DFT results

We ran PBE+D3(BJ) on CdCl2-type Cl2Ni and found that its highest spin moment of any atom is 1.472 Bohr magnetons. Experimentally, Cl2Ni (R-3m) has an ordered moment of 2.11 μB (for Ni).
When Na_Sb× in NaSb2 (space group Fd-3m) (Sb-rich environment, 48 atoms per supercell) is calculated with PET-OMAD-S (machine-learned potential) (remark: doubtful: the cell's symmetry or starting geometry may have kept it from a lower structure), the formation energy E_f is 0.03 eV.
When the (110) surface of B2 NiAl (space group Pm-3m) (18.4 Å film) is calculated with PET-OMat-S (machine-learned potential), the surface energy γ is 1.57 J/m2.
We ran PBEsol on V_N× (next to 2 Mo and 4 W) in ordered W0.5Mo0.5N (space group Pmm2) (simulation box of 32 atoms) and found that its DOS within ~0.4 eV of E_F is 0.468 states/eV per atom.
When a two-dimensional (2D) nanosheet of orthorhombic Te2W (2 layers thick) is calculated with LDA (remark: doubtful: the average over energy may be far from the value at the Fermi level itself, and can even change the other way), the DOS within ~0.2 eV of E_F is 0.200 states/eV per atom.
When the (0001) CoNi3 surface (space group P6_3/mmc) (6.0 Å slab) is calculated with LDA, the total magnetic moment per atom is 0.94 μ_B/atom.
We ran PBEsol on the (1 1 0) ordered Hf0.5Zr0.5C surface (space group P4/mmm) (7.0 Å slab) and found that its workfunction is 3.89 eV.
When PSY2 (space group P4/mmm) is calculated with LDA, the volume is 20.6 Å3/atom.
We ran LDA (VWN) on a two-dimensional (2D) nanosheet of alpha-OSn (space group P4/nmm) (4 layers thick) and found that its calculated minimum direct energy gap is 1.734 eV. Measurements on bulk OSn (P4/nmm) find a smallest direct gap of 2.5 eV.
We ran LDA on ordered BaZr0.5Ti0.5O3 (space group P4mm) (remark: doubtful: it includes the strain energy of another functional's geometry) and found that its E_f is -3.57 eV atom⁻¹.
When SnGeSeTe (space group R3m) is calculated with r2SCAN+SOC (remark: doubtful: the gap is so narrow that the bands may be inverted), the harmonic mean of the directional hole effective masses is 0.077 m_0.
When Ti2HfCN2 (space group Imm2) is calculated with optB88-vdW, the DOS within ~0.2 eV of E_F is 0.371 states/eV per atom.
We ran PET-MAD-S 1.6 (machine-learned potential) on V_N× (next to 3 Hf and 3 Ti) in ordered Hf0.25Zr0.25Ti0.5N (space group R-3m) (relative to the pure elements, supercell of 32 atoms) and found that its formation energy E_f is 3.08 eV.
We ran optB86b-vdW on BiSSe2Y (space group R3m) and found that its calculated minimum direct energy gap is 1.179 eV.
When GeNbSiTi (space group Pmmm) is calculated with rSCAN, the DOS within ~0.4 eV of E_F is 0.474 states/eV per atom.
When the (11-20) surface of FeTaN2 (space group P-6m2) (8.8 Å film) is calculated with PBE, the mean nearest-neighbour distance is 1.992 Å, the geometric slab thickness excluding atomic radii is 7.444 Å and the minimum atomic pair distance r_min is 1.926 Å.
When Sb_S (next to 3 Mo) in MoS4Ti (space group P-6m2) (on 1 of 16 sublattice sites) is calculated with PET-MAD-S 1.6 (machine-learned potential) (remark: doubtful: it includes the strain energy of another functional's geometry), the substitution energy is 1.98 eV.
We ran MACE-MPA-0 (machine-learned potential) on Al_Co (site 3 of 3) in Co7Fe9 (space group Pm-3m) (on 1 of 14 sublattice sites) and found that its substitution energy is 0.10 eV.
We ran PET-OMat-S (machine-learned potential) on Li4Sr3PbN4 (space group I-42m) and found that its frequency of the highest optical mode at Γ in the computed cell is 633.3 cm^-1.
We ran PBEsol on V_Ni× (14-fold site) in Ni17Th2 (space group P6_3/mmc) (Th-rich environment, 38 atoms per supercell) and found that its formation energy E_f is 1.12 eV.
When the (0 1 0) C5HfTa2V2 surface (space group Immm) (8.8 Å slab) is calculated with PBE (remark: doubtful: it includes the strain energy of another functional's geometry), the surface energy γ is 1.38 J/m2.
We ran LAK on CHf3N3Ti (space group R3m) and found that its DOS within ~0.4 eV of E_F is 0.290 states/eV per atom.
We ran rVV10 on V_Fe× in Br3Fe (space group R-3) (-2.4% biaxial strain in the (0001) plane, 32-atom supercell) and found that its mean radial displacement of the defect's first coordination shell (positive outward) is 0.025 Å and its displacement d_max of the most displaced host atom is 0.231 Å.
We ran PBE on the (0 0 1) alpha-cristobalite-like CO2 surface (space group P4_12_12) (4.2 Å slab) and found that its mean nearest-neighbour distance is 1.297 Å, its geometric slab thickness excluding atomic radii is 4.484 Å and its minimum atomic pair distance r_min is 1.184 Å.